Simulation summary

LuIn$_{2}$ [P6/mmm]
functional: DFT (PBEsol)
formation energy: -0.37 eV per atom

Zr$_{4}$N$_{2}$SbS [P$\bar{6}$m2]
functional: vdW-DF
formation energy: -1.48 eV per atom

YRu$_{3}$AlSn [P6/mmm]
functional: MACE-MPA-0 (machine-learned potential)
formation energy: -0.25 eV per atom

Hf$_{3}$Nb$_{3}$Ru$_{4}$Ir$_{2}$ [P4/mmm]
functional: r2SCAN+rVV10
formation energy: -0.54 eV per atom

PbSn$_{2}$CdS$_{4}$ [P2/m]
functional: DFT (PBEsol)
formation energy: -0.47 eV per atom

Hg$_{2}$SnGeBi$_{3}$P [P1]
functional: DFT (PBEsol)
formation energy: 0.13 eV per atom

TaP$_{2}$ (tantalum diphosphide) [P6/mmm]
functional: PET-MAD-S 1.6 (machine-learned potential)
remark: doubtful: it relaxed to a cell whose proportions differ from the given one's by over 8%
formation energy: 0.38 eV per atom

W$_{5}$V$_{3}$ [Cmmm]
functional: DFT (PBEsol)
formation energy: -0.08 eV per atom

NaSn$_{2}$As$_{2}$ [R$\bar{3}$m]
functional: revTPSS
remark: doubtful: it includes the strain energy of another functional's geometry
formation energy: -0.31 eV per atom

BaPbO$_{2}$ [P4/mmm]
functional: MACE-MPA-0 (machine-learned potential)
formation energy: -1.84 eV per atom

TaGeBi [P4/nmm]
functional: DFT-LDA
remark: doubtful: it includes the strain energy of another functional's geometry
formation energy: -0.04 eV per atom

NaLi$_{2}$Y$_{3}$S$_{6}$ [C2/m]
functional: vdW-DF-cx
formation energy: -2.11 eV per atom

Bi$_{2}$S$_{3}$ (bismuth sulfide) [P2$_{1}$/c]
functional: r2SCAN+D3(BJ)
formation energy: -0.40 eV per atom
observed: Bi2S3 (Pnma): formation enthalpy = -143.1 kJ/mol (298 K, tabulated standard enthalpy of formation)

La$_{4}$In$_{5}$Se$_{13}$ [Pbam]
functional: DFT (PBEsol)
formation energy: -1.19 eV per atom

KBa$_{2}$O$_{6}$I [R$\bar{3}$]
functional: DFT-LDA
remark: doubtful: it includes the strain energy of another functional's geometry
formation energy: -2.14 eV per atom

Cd$_{2}$Zn$_{4}$SeTe$_{5}$ [P3m1]
functional: DFT-LDA
formation energy: -0.39 eV per atom

Hf2Pd3Ag [P4mm]
functional: r2SCAN meta-GGA
formation energy: -0.69 eV per atom

KAlSeTe [P222$_{1}$]
functional: DFT-LDA
remark: doubtful: it includes the strain energy of another functional's geometry
formation energy: -0.96 eV per atom

NbRu$_{4}$Al$_{3}$ [Cmmm]
functional: DFT (PBEsol)
formation energy: -0.64 eV per atom

Zr$_{3}$GeN [Cmcm]
functional: HSE06 hybrid DFT
formation energy: -1.30 eV per atom

FeRhCu [P4/nmm]
functional: r2SCAN meta-GGA
remark: doubtful: it includes the strain energy of another functional's geometry
formation energy: 0.07 eV per atom

Cr$_{2}$TiTa$_{2}$C$_{5}$ [R3m]
functional: r2SCAN meta-GGA
remark: doubtful
formation energy: -0.49 eV per atom

B$_{5}$AlN$_{4}$As$_{2}$ [R3]
functional: HSE06 hybrid DFT
remark: doubtful: it includes the strain energy of another functional's geometry
formation energy: -0.44 eV per atom

Zn$_{2}$SeTe [R3m], R3m order with 12% unlike pairs
functional: HSE06 hybrid DFT
formation energy: -0.72 eV per atom

TiV2C2 [R-3m]
functional: optB88-vdW
remark: doubtful: it includes the strain energy of another functional's geometry
formation energy: -0.71 eV per atom

Zr4PtIn2Ga [I4mm]
functional: PET-MAD-S 1.6 (machine-learned potential)
formation energy: -0.56 eV per atom

Pb$_{5}$Te$_{2}$I$_{6}$ [C2/m]
functional: rev-vdW-DF2
formation energy: -0.71 eV per atom

monoclinic Sb1 Si1 Te3 [Cm, No. 8], Cm-type order, 63% pairs of dissimilar atoms
functional: OFR2
remark: doubtful: it includes the strain energy of another functional's geometry
formation energy: -0.01 eV per atom

YFeC$_{2}$ [P4/nmm]
functional: HSE06 hybrid DFT
remark: doubtful: it includes the strain energy of another functional's geometry
formation energy: -0.04 eV per atom

AlYAg$_{2}$ [Fm$\bar{3}$m]
functional: HSE06 hybrid DFT
formation energy: -0.37 eV per atom

Bi$_{2}$STe$_{2}$ [P2/m]
functional: DFT-LDA
formation energy: -0.30 eV per atom

Sn$_{3}$SiC [Cm]
functional: MS-B86bl
remark: doubtful: it includes the strain energy of another functional's geometry
formation energy: 0.54 eV per atom